Cs2Rb2HgS2 (No. 166)
functional: r2SCAN+rVV10
energy of formation: -1.0 eV/atom

LuFe2CrO6 (R3)
functional: r2SCAN+U
calculated band gap: 2.2 eV

LiMnAs (No. 129)
functional: r²SCAN
density: 4.35 g/cm³
energy above competing phases: -58 meV/atom
cohesive energy: 3.27 eV/atom
lab value: density 4.02 g/cm³ (LiMnP type, measured density)

Fe2AgGe (P-3)
functional: r²SCAN
energy of formation: 0.0 eV/atom

CsSrI3 (No. 63)
functional: diffusion Monte Carlo on cohesion (with LDA's fixed nodes, against r2SCAN)
correction by diffusion Monte Carlo to the cohesive energy: 0.16 eV per atom

SrSc3As3 (No. 12)
functional: r²SCAN
remark: the magnetic order is undecided
largest atomic moment: 0.12 μB
magnetisation: 0.01 T
size of the spin polarisation at Fermi level: 13 %
lead of parallel spins over the best other order: 3 meV per magnetic atom

Sr9Ni2Pd19 (No. 164)
functional: r²SCAN
calculated band gap: 0.0 eV

CrNiC (Pmc21)
functional: r²SCAN
volume: 10 Å³/atom

RbFeTe2 (No. 119)
functional: r²SCAN
density: 4.86 g/cm³
energy above competing phases: 83 meV/atom
cohesive energy: 3.06 eV/atom

Sn (Pm-3m)
functional: r2SCAN+rVV10
net moment: 0.0 μB/atom

Zr2Cr3Si5 (No. 194)
functional: r²SCAN
energy of formation: -0.3 eV/atom

Sn2WO4 (Pnc2)
functional: r2SCAN+rVV10
volume: 16 Å³/atom

Sr3PbTe4 (No. 221)
functional: r2SCAN+rVV10
energy of formation: -1.6 eV/atom

CuFeO2 (R3c)
functional: r2SCAN+U
net moment: 0.0 μB/atom
lab value: CuFeO2 (delafossite, rhombohedral, R-3m): saturation moment per atom 1.25 μB (powder, in a saturating field, 8 K, pulsed-field magnetization)

AlSiNSeF2 (No. 9)
functional: r2SCAN+rVV10
density: 3.45 g/cm³
energy above competing phases: 95 meV/atom
cohesive energy: 5.21 eV/atom

FeMoF6 (No. 164), (10-10) slab
functional: r2SCAN+U
surface energy: 0.4 J/m2

needle-like SrHfSe3 (Pnma)
functional: r2SCANh
volume: 26 Å³/atom

Al4As2Se3 (No. 9)
functional: r²SCAN
net moment: 0.0 μB/atom

LiBe2BO4 (No. 82)
functional: r²SCAN
density: 3.00 g/cm³
energy above competing phases: 90 meV/atom
cohesive energy: 6.02 eV/atom

Cu2GeO5 (P-1)
functional: r²SCAN
largest atomic moment: 1.04 μB
magnetisation: 0.28 T
lead of parallel spins over the best other order: -74 meV per magnetic atom

AgHf2Se4 (No. 194)
functional: r2SCAN+rVV10
density: 8.07 g/cm³
energy above competing phases: 147 meV/atom
cohesive energy: 5.08 eV/atom
states at Fermi level: 0.35 per eV per atom

Chevrel phase CaMo6S8
functional: r²SCAN
volume: 19 Å³/atom

TaBF8 (P-1)
functional: r2SCAN+rVV10
energy of formation: -3.3 eV/atom

RuPd3P5 (No. 15), treated as non-magnetic
functional: r2SCAN+rVV10
density: 6.73 g/cm³
cohesive energy: 4.61 eV/atom
states at Fermi level: 0.283 per eV per atom

Hf2Ga2N (No. 2)
functional: r²SCAN
volume: 16 Å³/atom

Te4SO4 (No. 2), treated as non-magnetic
functional: r2SCAN+rVV10
density: 5.20 g/cm³
cohesive energy: 3.43 eV/atom
states at Fermi level: 0.118 per eV per atom

InGe3N3 (P21/c)
functional: r²SCAN
energy of formation: 0.0 eV/atom

Bi2SiSe5 (No. 14)
functional: r2SCAN+rVV10
volume: 29 Å³/atom

Lu4Cu4Mn3FeSc4O20 (No. 1)
functional: r2SCAN+U
bulk modulus: 158 GPa

LaNbS4 (No. 42)
functional: r2SCAN+rVV10
density: 4.18 g/cm³
energy above competing phases: 273 meV/atom
cohesive energy: 5.32 eV/atom

BeGeO3 (No. 167)
functional: r²SCAN
shear modulus: 155 GPa
Young's modulus: 385 GPa

Fe3Ir4Si (No. 166)
functional: r²SCAN
largest atomic moment: 3.05 μB
magnetisation: 0.00 T
size of the spin polarisation at Fermi level: 0.00 %
lead of parallel spins over the best other order: -104.8 meV per magnetic atom